* ZrTi2Nb2N5 (Imm2): PET-OMat-S (machine-learned potential) volume 11 Å³ per atom
* orthorhombic strontium tin oxide (Pnma): r2SCAN volume 13 Å³ per atom [experiment: volume = 13.07 Å³/atom (diffraction)]
* ReMoN2O2 (Pc), at 6 GPa: CHGNet 0.3.0 (machine-learned potential) volume 10 Å³ per atom
* V6AlSb (Pm-3): PET-OMat-S (machine-learned potential) volume 15 Å³ per atom
* BC8 elemental silicon: LDA volume 18 Å³ per atom [experiment: volume = 18.26 Å³/atom (diffraction)]
* ordered Ge0.5Si0.5O2 (Cmmm): PET-MAD-S 1.6+D3(BJ) (machine-learned potential) volume 8 Å³ per atom
* cubic Mn3Ga (Fm-3m): PBE (remark: not the ground state) volume 12 Å³ per atom
* SbBN2 (P-3m1): r2SCAN+rVV10 volume 14 Å³ per atom